r2SCAN gives the (001) face of W2Al (space group I4/mmm, No. 139) a surface energy γ of 2.39 J/m².

r2SCAN predicts that ordered Hf0.25Zr0.75O2 (space group P-1, No. 2) has a mass density of 6.84 g/cm^3, a formation energy ΔE_cp relative to the most competing phases of 0 meV/atom and a cohesive energy of the solid of 7.60 eV/atom.

r2SCANh predicts that NaCuMg28Al2O32 (space group Cmmm, No. 65) has a cell volume per atom of 9.2 A^3/atom.

r2SCAN gives Hf3Pd4As4 (space group Pm) a cell volume per atom of 17.9 A^3/atom.

r2SCAN gives Na3AgO2 (space group Ibam, No. 72) a net magnetic moment μ of 0.00 μB per atom.

As measured, V4Zn5 (I4/mmm) has a volume of 14.22 Å³/atom (diffraction). r2SCAN gives V4Zn5 (space group I4/mmm) a cell volume per atom of 13.7 A^3/atom.

r2SCAN predicts that the (11-20) face of GdPt2Sn (space group P6_3/mmc, No. 194) has a vacuum work function of 3.99 eV.

r2SCAN predicts that the (001) surface of AgAl3Sb2Te2 (space group P-4m2) has an ionization energy of 5.23 eV.

RPBE predicts that the (31-1) surface of HfNbC2 (space group C2/m) has a carbon adsorption energy calculated with the RPBE functional of 2.89 eV, an oxygen adsorption energy calculated with the RPBE functional of 0.18 eV and a difference in energy of adsorption (C minus O) at the GGA-RPBE level of 2.71 eV.

Measurements on KBO2 (R-3c) find a volume of 14.37 Å³/atom (diffraction). r2SCAN+rVV10 predicts that KBO2 (space group R-3c) has a cell volume per atom of 13.7 A^3/atom.

r2SCAN+rVV10 predicts that SrMgAg2 (space group P6_3/mmc, No. 194) has a rigidity modulus of 18 GPa and an elastic modulus of 47 GPa.

r2SCAN predicts that the (001) face of ordered Sn0.5Ge0.5Te (space group Pm, No. 6) has a surface energy γ of 0.22 J/m².

a search for surface states (r2SCAN) gives scheelite-type AgTcO4 (space group I41/a) (remark: may differ on a face or cut of like energy) a semilocal-DFT surface bandgap of 1.67 eV.

r2SCAN+rVV10 predicts that PtGa15Se40 (space group P1) has a mass density of 5.10 g/cm^3, a formation energy ΔE_cp relative to the most competing phases of 51 meV/atom and a cohesive energy of the solid of 3.29 eV/atom.

r2SCAN gives the (100) surface of Sc2RhIn (space group Fm-3m) a vacuum work function of 3.64 eV.

r2SCAN+rVV10 gives K3Tl(TeO3)2 (space group P-3, No. 147) a cell volume per atom of 19.8 A^3/atom.

r2SCAN predicts that LuIn3Al8P12 (space group P1) has a high-frequency dielectric constant ε_∞ (r2SCAN) of 7.92.

r2SCAN gives the (001) surface of SmMn2Ge2 (space group I4/mmm) a vacuum work function of 2.69 eV.

When Zn2SiO4 (R-3) is measured, the volume is 12.42 Å³/atom (diffraction). r2SCAN, at 300 K with vibrations predicts that Zn2SiO4-III (space group Pnma) has a vibrationally corrected r²SCAN volume at 300 K of 12.46 A^3/atom.

r2SCAN+rVV10 gives the (10-1) face of TlIn5Se7 (space group P2_1/m, No. 11) a surface energy γ of 0.47 J/m².

r2SCAN predicts that Mg5GaSn (space group P4/mmm, No. 123) has a net magnetic moment μ of 0.00 μB per atom.

r2SCAN predicts that LiTi16Fe15 (space group Fm-3m, No. 225) has a net magnetic moment μ of 0.00 μB per atom.

r2SCAN0 gives Cs24Pr7CrO24 (space group Cm) (remark: 4f moments left out; the magnetic order is undecided) a maximum local moment m_max of 1.54 μ_B and a μ_0M_s of 0.01 T.

r2SCAN predicts that the (21-30) face of C14 TiMn2 has a surface energy γ of 2.25 J/m².

vdW-DF-cx gives tetradymite-type Bi2TeSe2 a net magnetic moment μ of 0.00 μB per atom.

the study of adsorption in HSE06+D4 (starting from r2SCAN's structures) predicts that the (100) face of SrCa3Hf4O12 (space group Pm, No. 6) (slab: large) (remark: on one of two sides that nearly tie) has a fluorine adsorption energy E_ads at the HSE06-D4 level of 0.611 eV.

r2SCAN+rVV10 predicts that Sr2AlNbO6 (space group Fm-3m) has a cell volume per atom of 11.7 A^3/atom.

r2SCAN gives the (110) face of Zr3Co4Ge4 (space group Immm, No. 71) a vacuum work function of 3.79 eV.

r2SCAN+rVV10 predicts that C2O3F2 (space group P212121) has an E_f of -1.45 eV/atom.

r2SCAN+U predicts that the (001) surface of inverse trirutile Cr2WO6 (space group P42/mnm) has a surface energy γ of 1.66 J/m².

r2SCAN gives Fe3GaAl2 (space group Pmmm, No. 47) a rigidity modulus of 83 GPa and an elastic modulus of 208 GPa.

r2SCAN gives Sc6SiS5 (space group C2/m, No. 12) a mass density of 3.48 g/cm^3, a formation energy ΔE_cp relative to the most competing phases of 3 meV/atom, a cohesive energy of the solid of 5.55 eV/atom and a Fermi-level density of states of 0.42 per eV per atom.